Task: estimate the PBE0 result for CsCdBr3 (P63/mmc) (+1% uniaxial strain along [0001]).
Answer: calculated lowest direct bandgap 4.651 eV
Measurements on unstrained CsCdBr3 (P63/mmc) find an optical gap of 4.1 eV (experimental value quoted from earlier work).

Task: estimate the HSE06 hybrid DFT result for tetragonal Ti2ZrPb3O9 (#99).
Answer: calculated lowest direct bandgap 3.935 eV

Task: estimate the HSE06 hybrid DFT result for HfTi3O8 (Cm).
Answer: calculated lowest direct bandgap 4.529 eV

Task: estimate the rev-vdW-DF2 result for orthorhombic H2SeO4 (#19) (+0.5% strain applied along the [010] axis).
Answer: calculated lowest direct bandgap 3.266 eV

Task: estimate the GW (G0W0 from PBE) result for trigonal ordered In0.5Sc0.5N (#156).
Answer: calculated lowest direct bandgap 2.149 eV

Q: What does DFT (PBEsol) give for Hf2SiGe3N8 (Cm)?
A: The calculated lowest direct bandgap is 1.249 eV.

Q: What does GW (G0W0 from PBE) give for monoclinic ordered Hf0.5Zr0.5O2 (#7) (10 GPa)?
A: The calculated lowest direct bandgap is 5.894 eV.

Task: estimate the DFT-LDA result for hexagonal MoSSe (#187) (shear strain of +5.4% between the [1-100] and [11-20] directions).
Answer: calculated lowest direct bandgap 0.869 eV

Task: estimate the DFT (PBEsol) result for tetragonal Ga2InB2P5 (#119).
Answer: calculated lowest direct bandgap 0.364 eV

Task: estimate the PBEsol0 result for cubic SiS2 (#205).
Answer: calculated lowest direct bandgap 0.572 eV

Q: What does HSE06@PBE give for a 2D sheet of HfSSe (biaxial in-plane strain ε = +1%)?
A: The calculated lowest direct bandgap is 1.854 eV.

Task: estimate the DFT (PBE) result for rhombohedral GaBAsSb (#160).
Answer: calculated lowest direct bandgap 0.724 eV

Q: What does DFT (PBEsol) give for cubic AlB3N4 (#215) (+3% strain applied along the [111] axis)?
A: The calculated lowest direct bandgap is 3.327 eV.

Task: estimate the DFT (PBE) result for trigonal Ni3Y2LuSb3 (#156) ([11-20] axis strained by +2%, remaining dimensions unchanged).
Answer: calculated lowest direct bandgap 0.915 eV

Q: What does revPBE give for B4SbAs2P (P-42m)?
A: The calculated lowest direct bandgap is 0.999 eV.

Q: What does DFT (PBEsol) give for Cd5S3Se2 (R3m) (+1.5% uniaxial strain along [0001])?
A: The calculated lowest direct bandgap is 0.516 eV.